LaScSi (I4/mmm) was studied in r²SCAN, where its atomic volume equals 25.7 A^3/atom. As measured, MgGa2 (P63/mmc) has a volume of 19.01 Å³/atom (diffraction). Within r²SCAN, MgGa2 (Cmmm) is found to have an atomic volume of 18.1 A^3/atom. Within r²SCAN, Y2MgCdPb2 (Immm, orthorhombic) is found to have an atomic volume of 26.4 A^3/atom. Li2AlTeI3 (Cm, monoclinic) was studied in r2SCAN+rVV10, where its atomic volume equals 33.4 A^3/atom. When PbIF (P4/nmm) is measured, the volume is 26.33 Å³/atom (293 K, diffraction). PbIF (P4/nmm) was studied in HSE06, where its atomic volume equals 29.1 A^3/atom. Within r²SCAN, Ac4Rh3 (I-43d, cubic) is found to have an atomic volume of 28.9 A^3/atom. Within r2SCAN+rVV10, K8Li6Be6GeF30 (Pm-3, cubic) is found to have an atomic volume of 15.9 A^3/atom. VB2PO8 (P-4) was studied in r²SCAN, where its atomic volume equals 11.8 A^3/atom. When InAlCl4 (Pnma) is measured, the volume is 29.78 Å³/atom (298 K, diffraction). Within HSE06+D3, InAlCl4 (I41/a, tetragonal) is found to have an atomic volume of 30.5 A^3/atom. LiUSiO5 (Cc, monoclinic) was studied in HSE06, where its atomic volume equals 13.8 A^3/atom. Within r2SCAN+rVV10, CuSi2P3 (Cmc21, orthorhombic) is found to have an atomic volume of 17.7 A^3/atom. LaZrTaO6 (P321) was studied in r²SCAN, where its atomic volume equals 13.8 A^3/atom. GdF3 (P63/mmc, hexagonal) was studied in r²SCAN, where its atomic volume equals 12.1 A^3/atom. DyAlO3 (P63/mmc, hexagonal) was studied in r²SCAN, where its atomic volume equals 11.7 A^3/atom. Within r²SCAN, Li3PdH4 (Pm-3m, cubic) is found to have an atomic volume of 7.6 A^3/atom. Zn6Ge3Se5S7 (Cm, monoclinic) was studied in r²SCAN, where its atomic volume equals 22.6 A^3/atom. Within PBEsol, Co2NiBe5 (P4/mmm, tetragonal) is found to have an atomic volume of 8.3 A^3/atom. Within r2SCAN+rVV10, SrZnBiSb (I4/mmm, tetragonal) is found to have an atomic volume of 28.4 A^3/atom. Within r2SCAN+rVV10, K2CuBr3 (Pnma, orthorhombic) is found to have an atomic volume of 28.9 A^3/atom. Sr2BiAlO6 (R-3, rhombohedral) was studied in rev-vdW-DF2, where its atomic volume equals 12.8 A^3/atom. ThRhBi (Pnma, orthorhombic) was studied in r2SCAN+rVV10, where its atomic volume equals 25.2 A^3/atom. MnF4 (I-42d, tetragonal) was studied in r2SCAN+U, where its atomic volume equals 21.6 A^3/atom. Li3B2 (I41/amd, tetragonal) was studied in r²SCAN, where its atomic volume equals 12.9 A^3/atom. When TlAlO2 (R-3m) is measured, the volume is 14.90 Å³/atom (diffraction). TlAlO2 (Pna21, orthorhombic) was studied in r²SCAN, where its atomic volume equals 15.1 A^3/atom. Within PBEsol, V3CoSi4 (R3, rhombohedral) is found to have an atomic volume of 12.4 A^3/atom. Measurements on NaHg (Cmcm) find a volume of 25.26 Å³/atom (diffraction). Within r²SCAN, NaHg (I213, cubic) is found to have an atomic volume of 24.8 A^3/atom. Within PBE, Li2YbIn (Fm-3m, cubic) is found to have an atomic volume of 21.5 A^3/atom. Within r²SCAN, Lu2CoBe2B6 (Cmmm, orthorhombic) is found to have an atomic volume of 9.5 A^3/atom. MgNiB (Pnma, orthorhombic) was studied in PBEsol, where its atomic volume equals 11.5 A^3/atom. Within r2SCAN+rVV10, CsNaI2F4 (C2/c, monoclinic) is found to have an atomic volume of 23.1 A^3/atom. Within PBEsol, Pd2SnSb (P-6m2) is found to have an atomic volume of 19.9 A^3/atom. TiNbS4 (Pmma) was studied in r²SCAN, where its atomic volume equals 20.4 A^3/atom.